| formula | symmetry | case | theory | remark | volume [Å3/atom] | experiment |
|---|---|---|---|---|---|---|
| TiNbN2 | P4/mmm | - | SCAN | - | 10 | - |
| ScInO3 | R3c | external pressure of 6 GPa | PBEsol | - | 12 | - |
| KBiSn2O6 | P4/mmm | - | r2SCAN | - | 13 | - |
| gamma-titanium aluminide | P4/mmm | - | MEAM (force field) | - | 17 | - |
| NiWF6 | R-3 | - | PBE | doubtful | 14 | - |
| LuAlTa2O8 | P2 | - | r2SCAN | - | 11 | - |
| Ba2OTe | P3m1 | external pressure of 3 GPa | PBE | - | 36 | Ba2OTe (P4/nmm) at ambient pressure: volume = 31.49 Å³/atom (200 K, diffraction) |
| monoclinic barium bismuthate | C2/m | under biaxial strain of +2.4% in the (010) plane | MACE-MPA-0 (machine-learned potential) | - | 18 | unstrained BaBiO3 (C2/m): volume = 16.51 Å³/atom (diffraction) |
| CaCd2ZnO4 | P3m1 | - | PBEsol | - | 15 | - |
| NbHfP | Pnma | - | PBE | - | 17 | - |
| tetragonal PTO | P4mm | - | r2SCAN | - | 13 | volume = 12.68 Å³/atom (298 K, diffraction) |
| CdZnSeTe | Pmm2 | +1% biaxial strain in the (001) plane | LDA | - | 27 | - |
| GaAl3N4 | P-43m | - | PBEsol | - | 11 | - |
| ZrP2S6 | Fdd2 | under biaxial strain of -2.4% in the (100) plane | PBEsol | - | 27 | - |
| Hg3SeTe2 | P3m1 | - | Stillinger-Weber (force field) | - | 32 | - |
| CSiO4 | P-6m2 | - | PBE | - | 14 | - |
| NiSbS | P213 | +0.8% biaxial strain in the (001) plane | PBEsol | - | 17 | unstrained NiSbS (P213): volume = 17.41 Å³/atom (diffraction) |
| BaCr2As2 | I4/mmm | - | PBE | - | 22 | - |
| aluminum (Al) | - | - | r2SCAN | - | 16 | volume = 16.60 Å³/atom (diffraction) |
| AlCu | Fd-3m | - | EAM (force field) | - | 14 | AlCu (C2/m): volume = 14.03 Å³/atom (diffraction) |
| C15 ZrV2 | - | under biaxial strain of -1.2% in the (001) plane | MACE-MPA-0 (machine-learned potential) | - | 16 | unstrained ZrV2 (Fd-3m): volume = 17.09 Å³/atom (diffraction) |
| ZrMoO5 | I4mm | - | PBEsol | - | 19 | - |
| GaAl3P3As | R3m | +3% uniaxial strain along [0001] | GFN1-xTB (tight binding) | - | 22 | - |
| zinc-blende cadmium sulphide | F-43m | under biaxial strain of -1.5% in the (111) plane | SevenNet-l3i5 (machine-learned potential) | - | 26 | unstrained CdS (F-43m): volume = 24.81 Å³/atom (diffraction) |
| Ge2Si3 | Imm2 | -0.5% [001] uniaxial strain | PBEsol | - | 21 | - |
| In4BrClI2 | Cm | external pressure of 1 GPa | r2SCAN | - | 33 | - |
| Al4PSb3 | Pmm2 | - | r2SCAN | - | 27 | - |
| In4Te2SeS | I-4m2 | - | PBEsol | - | 26 | - |
| Hg2Mg2S3Se | P3m1 | - | SevenNet-l3i5 (machine-learned potential) | - | 26 | - |
| alpha-tungsten disilicide | - | - | PET-MAD-S 1.6 (machine-learned potential) | - | 13 | volume = 13.48 Å³/atom (diffraction) |
| Na3NbS4 | P-43m | - | SevenNet-l3i5 (machine-learned potential) | - | 41 | - |
| PbGe2Si3N8 | Pm | - | MACE-MPA-0 (machine-learned potential) | - | 12 | - |